Calculated properties

ZrSSe (P3m1), on the lattice of SnSSe / MACE-MPA-0+D3(BJ) (machine-learned potential) / lowest zone-center optical phonon frequency (negative if imaginary) 124.9 cm^-1
SiO2 (C2221), +3% uniaxial strain along [001] / r2SCAN meta-GGA / calculated band-gap energy 6.20 eV; vs experimental value: SiO2 (P3221): optical gap 8.5 eV (the onset of absorption, not the exciton's peak, at 80 K, by optical absorption, on a single crystal)
FeCo2Sn3 (Cmmm) / MACE-MPA-0 (machine-learned potential) / arithmetic mean of the Voigt and Reuss shear moduli 62.59 GPa / Hill Young's modulus EH 159.6 GPa
YVS6, two-dimensional structure, +2.4% biaxial strain in its plane / DFT (PBEsol) / calculated band-gap energy 0.00 eV
Co3PtSi4 (R3) / WC / N(E) within ~0.2 eV of EF 0.441 states/eV per atom
CuIn (Pm-3m) / PET-MAD-S 1.6 (machine-learned potential) / total-energy difference E − E_P3m1 -72.77 meV atom⁻¹
KFeSe2 (C2/c), +1.5% biaxial strain in the (001) plane / DFT (PBE) (remark: not the ground state) / V/N 28.4 Å3/atom
HgZnSe2 (P3m1), +1.2% uniaxial strain along [1-100] / DFT (PBEsol) / V/N 25.6 Å3/atom
Ba2PbSnO6 (Fm-3m) / PW91 / V/N 15.9 Å3/atom
AlSc4N5 (I4/m) / DFT (PBEsol) / ΔHf -1.85 eV/atom
Mn2SeTe (P-6m2), +1.2% biaxial strain in the (0001) plane / DFT (PBE) / largest on-site spin moment 3.911 μ_B / strain energy 1.130 meV atom⁻¹ / avg. in-plane stress (+ = tension) 1.018 GPa
GeBiSbTe4, two-dimensional structure / DFT (PBEsol) / calculated minimum direct energy gap 0.587 eV
Ti2CSi (R-3m) / PET-MAD-S 1.6 (machine-learned potential) / arithmetic mean of the Voigt and Reuss shear moduli 104.6 GPa / Hill Young's modulus EH 253.2 GPa / elastic constant C11 271.8 GPa / elastic constant C12 74.81 GPa / elastic constant C13 77.23 GPa / elastic constant C33 308.3 GPa
SnSi7 (P3m1), +1% biaxial strain in the (0001) plane / DFT (PBEsol) / lattice strain perpendicular to the (0001) planes -0.365 %
CeAl4 (I4/mmm) / DFT (PBE) / largest on-site spin moment 0.614 μ_B
ZrTa7C8 (I4/mmm), -1.2% biaxial strain in the (001) plane / DFT (PBEsol) / strain energy 8.718 meV atom⁻¹ / avg. in-plane stress (+ = tension) -10.52 GPa